TaP in No. 109, +3% equibiaxial strain in (100); rMGGAC; power reflection coefficient at 589 nm: 45.90 %; index of refraction at 589 nm: 3.731; k (589 nm): 2.282; index of refraction at 193 nm: 2.371; k (193 nm): 2.347
SrSe2 in No. 15; GGA-PBEsol; formation energy: -1.4 eV/atom
CaS2C2O6Cl6 in No. 148; rev-vdW-DF2; volumetric mass density: 2.320 g/cm³; mean nearest-neighbor separation: 1.657 Å; lattice constant a: 5.662 Å; cell parameter along the c axis: 33.80 Å; average distance from the Cl site to its first coordination shell: 1.766 Å
Ti5Cd2 in No. 12; RPA@r²SCAN; formation energy: 0.0 eV/atom
Cs4AsI in No. 123, ordered, space group P2/m, 67% unlike pairs; r²SCAN; average volume per atom: 58 Å3/atom
TaW3S7Te in P3m1, -1.5% uniaxial strain along [11-20]; rev-vdW-DF2; density of states within about 0.4 eV of the Fermi energy: 0.239 states/eV per atom; total energy per atom referenced to zero strain: 2.967 meV per atom; tension-positive uniaxial stress: -3.231 GPa
MgHg2Zn2Se5 in No. 119; TPSSh; calculated direct band gap: 1.167 eV
ludlockite PbFe4As10O22, +1% equibiaxial strain in (001); r²SCAN+rVV10 (remark: not the ground state); largest local spin magnetic moment μ_spin: 4.084 μ_B
CoPt2Ni8 in No. 12; rMS-RPBEl; density of states within about 0.4 eV of the Fermi energy: 1.083 states/eV per atom; spin polarization near the Fermi level: -62.75 %; largest local spin magnetic moment μ_spin: 1.968 μ_B
MnCu5 in No. 65; MACE-MPA-0 (machine-learned potential); formation energy: 0.0 eV/atom
MgHg7S4Se4 in P3m1, +1.2% biaxial strain in the (11-20) plane; r²SCAN; average volume per atom: 28 Å3/atom
Ba5Bi2OSe in P4/mmm, on the lattice of Ba5Bi2OTe; M06-SX; calculated direct band gap: 0.980 eV
SnCdZnSe3 in Imm2; PBEsol+D3(BJ); formation energy: -0.3 eV/atom
Ta2W2Ir in No. 139; GGA-PBEsol; average volume per atom: 16 Å3/atom
AgTlO2 in No. 166, +2.4% equibiaxial strain in (11-20); SCAN+rVV10; calculated band gap Eg: 0.0 eV
Ti2Si2MoC5 in P3m1, P3m1 order with 12% unlike pairs; revTPSS; calculated band gap Eg: 0.0 eV
CrAsSe4 in No. 12, parallel magnetic moments; r²SCAN+rVV10; total magnetic moment per atom: 0.4 μ_B/atom
PdAlCl6 in No. 2; GAM (remark: doubtful: the average over energy may be far from the value at the Fermi level itself, and can even change the other way); density of states within about 0.2 eV of the Fermi energy: 0.654 states/eV per atom
Gd3Pt2In3 in No. 189; GAM; total magnetic moment per atom: 2.6 μ_B/atom
SnSeO in No. 144, -1% equibiaxial strain in (0001); B1WC; calculated band gap Eg: 2.1 eV
Rb3VSeTe3 in R3m, on the lattice of Rb3NbSeTe3; r²SCAN; harmonic mean of the directional hole effective masses: 0.880 m0; single-crystal elastic constant C11: 14.49 GPa; single-crystal elastic constant C12: 8.37 GPa; single-crystal elastic constant C13: 7.79 GPa; single-crystal elastic constant C33: 21.70 GPa
In4GaAs3Sb2 in Imm2; BLYP; density of states within about 0.2 eV of the Fermi energy: 0.560 states/eV per atom
ZnInAsTe in No. 160; GGA-PBEsol (remark: doubtful: the gap is so narrow that the bands may be inverted); CBM effective mass: 0.03 m0
BaSrRu2O6 in No. 44; MACE-MPA-0 (machine-learned potential); formation energy: -1.9 eV/atom
Lu3Co2Zn in P4/mmm, on the lattice of Y3Co2Zn; PBEsol+DMFT; largest long-lived d-shell local moment in the paramagnetic state: 0.403 μ_B; maximum instantaneous local moment of a d shell: 1.493 μ_B; ratio of the quasiparticle effective mass to the band mass: 1.748
Fe2Pt3Co2 in C2/m; GGA-PBEsol; average volume per atom: 13 Å3/atom
Cu3Sc3SiSe8 in No. 81, lattice fixed to that of Cu3Ga3SiSe8; LC-ωPBE; calculated band gap Eg: 7.4 eV
Np in P4/nmm, +2.4% biaxial strain in the (001) plane; SOGGA11; average volume per atom: 17 Å3/atom [experiment: unstrained Np (Pnma): volume = 19.22 Å³/atom (diffraction)]
LuCuSn2 in No. 129; GGA-PBEsol; minimum optical phonon frequency ω_min at the Γ point (imaginary modes negative): 52.27 cm-1
Ag2CdSiS2Se2 in C2, +1.6% biaxial strain in the (001) plane, other dimensions held; GGA-PBEsol; CBM effective mass: 0.11 m0
Ta4HfW5 in No. 123; r²SCAN+rVV10; density of states within about 0.2 eV of the Fermi energy: 0.868 states/eV per atom
Cs2AlH5 in No. 123; DD-r²SCANH; calculated band gap Eg: 4.5 eV